Calculated properties

β-CoGa was studied in DFT-LDA, where its volume equals 11.2 Å³ per atom. Experimentally, CoGa (Pm-3m) has a volume of 11.98 Å³/atom (diffraction).
B2 MgSc was studied in PET-MAD-S 1.6 (machine-learned potential), where its volume equals 23.4 Å³ per atom.
Within PET-OMAD-S (machine-learned potential), tetragonal TiH2 is found to have a volume of 6.9 Å³ per atom. As measured, it has a volume of 7.25 Å³/atom (diffraction).
zinc-blende ZnTe was studied in GGA-PBE, where its volume equals 29.3 Å³ per atom. Experimentally, ZnTe (F-43m) has a volume of 28.08 Å³/atom (diffraction).